First-principles data

Formula  Space group  System  Theory  Remark  Result  lab value
cubic PtCuGaAl  F-43m  -  rSCAN  -  atomic volume 13.9 Å^3/atom  -
orthorhombic Co6In5Al  Cmmm  -  DFT-HSE06  doubtful: it includes the strain energy of another functional's geometry  E_f 0.04 eV per atom  -
monoclinic HfSbS4  C2/m  -  RPA@r²SCAN  -  E_f -1.01 eV per atom  -
Sr4Ti3O10  I4/mmm  at 12 GPa  DFT-r2SCAN  -  electron effective mass 0.62 m0  -
GaVSe4  P1  -  PBEsol+DMFT  -  long-time d-shell moment in the paramagnet (maximum over sites) 0.801 μ_B; max. instantaneous d moment 2.013 μ_B; effective mass enhancement 1.423  -
rhombohedral TiSnTaS6  R3  +1.6% (0001) biaxial strain, out-of-plane dimension fixed  HSE06+D3(BJ)  -  DOS within ~0.2 eV of E_F 0.154 states/eV per atom; strain energy 5.623 meV/atom; mean in-plane stress σ_∥ (positive = tensile) 2.701 GPa  -
Hf3CN2  C2/m  C2/m order with 50% unlike pairs  DFT (LDA)  doubtful: it includes the strain energy of another functional's geometry  E_f -1.84 eV per atom  -
monoclinic TiMnO4  P21/c  +2% (001) biaxial strain  BEEF-vdW  -  largest on-site spin moment 2.626 μ_B  -
hexagonal VInO3  P63/mmc  -  PBEsol+SOC  -  DOS within ~0.2 eV of E_F 0.934 states/eV per atom; largest on-site spin moment 1.950 μ_B; largest orbital moment magnitude on any atom 0.042 μ_B  -
monoclinic FePtSb6  C2/m  -  DFT-r2SCAN  -  cell parameter a 13.05 Å; lattice parameter b 9.223 Å; c lattice constant 9.241 Å; mass density 8.272 g/cm³; mean NN distance 2.552 Å; conventional unit cell angle β 134.9 degrees  -
triclinic HfTi3CN2  P1  ε_[100] = -0.8%, uniaxial  MACE-MPA-0 (machine-learned potential)  -  strain energy 0.620 meV/atom; uniaxial stress (+ tensile, − compressive) -2.117 GPa  -
orthorhombic Ti2Pd3NiGe3  Amm2  -  DFT-r2SCAN  -  DOS within ~0.2 eV of E_F 0.859 states/eV per atom  -
tetragonal Sc2Cu  I4/mmm  -  AM05  -  E_f -0.13 eV per atom  -
monoclinic Ge4SeTe3  Pm  ε_[100] = +0.8%, uniaxial  GW (G₀W₀@HSE06)  -  theoretical E_g^dir 0.478 eV  -
cubic MnF3 (manganese trifluoride)  Pm-3m  ferromagnetic  DFT-PBEsol  -  atomic volume 14.2 Å^3/atom  MnF3 (C2/c): volume 12.55 Å³/atom (diffraction)
orthorhombic V4Ru8Ga3Si  Pmmm  ε_[010] = -3%, uniaxial  DFT-PBEsol  -  atomic volume 13.0 Å^3/atom  -
orthorhombic In3GaN3Sb  Amm2  -  MACE-MPA-0 (machine-learned potential)  -  lowest zone-centre optic mode frequency (negative when imaginary) 52.82 cm^-1  -
trigonal HfTi5C4  P3m1  at a pressure of 8 GPa  GFN1-xTB (tight binding)  -  atomic volume 12.2 Å^3/atom  -
cubic SnF4 (tin tetrafluoride)  I-43m  -  MGGAC  -  theoretical bandgap 4.06 eV  -
Mo5Sn  Cmmm  -  DFT-r2SCAN  -  atomic volume 16.4 Å^3/atom  -
monoclinic C5H5ClIAs  P21/m  at a pressure of 2 GPa  DFT-r2SCAN  -  hole eff. mass (directional harmonic avg.) 2.362 m0  -
monoclinic FeNb2S6  Cc  -  HSE06+D3(BJ)  -  largest on-site spin moment 2.046 μ_B  -
orthorhombic LaMn2Si2N  Cmmm  ε_[100] = +1%, uniaxial  DFT-PBEsol  -  cell parameter a 5.638 Å; lattice parameter b 5.581 Å; c lattice constant 5.316 Å; mass density 6.332 g/cm³; mean NN distance 2.242 Å; smallest first-neighbour distance of nitrogen 1.983 Å  -
trigonal CoNi  P-3m1  -  DFT-r2SCAN  -  cell parameter a 2.465 Å; c lattice constant 8.050 Å; mass density 9.223 g/cm³; mean NN distance 2.445 Å  -